Compound & Symmetry & Functional & Volume per atom [Å^3/atom] & expt. \\
\hline
cuprite Cu2O & - & DFT-PBEsol & 12.6 & volume 12.97 Å³/atom (diffraction) \\
Hf3CN2 & No. 11 & DFT-PBEsol & 11.6 & - \\
Cd3ZnTe2Se2 & No. 38 & DFT-PBEsol & 29.6 & - \\
Mn3FePt5Ni7 & P2 & DFT-PBEsol & 12.4 & - \\
ZrHfTi2O8 & No. 6 & PET-MAD-S 1.6+D3(BJ) (machine-learned potential) & 18.7 & - \\
SnGe3Te4 & No. 8 & DFT-r2SCAN & 29.2 & - \\
Sc3Cu2Ru & No. 164 & DFT-PBE & 17.1 & - \\
YTaO4 & No. 14 & DFT-PBEsol & 13.0 & YTaO4 (P2/c): volume 12.22 Å³/atom (diffraction) \\
HgTe & F-43m & DFT-r2SCAN & 35.6 & volume 33.70 Å³/atom (diffraction) \\
monoclinic MoTe2 & - & DFT (LDA) & 24.8 & MoTe2 (P63/mmc): volume 24.96 Å³/atom (diffraction) \\
TaSnS4 & No. 10 & DFT (LDA) & 20.5 & - \\
Si3CGe2 & No. 156 & DFT-PBEsol & 17.5 & - \\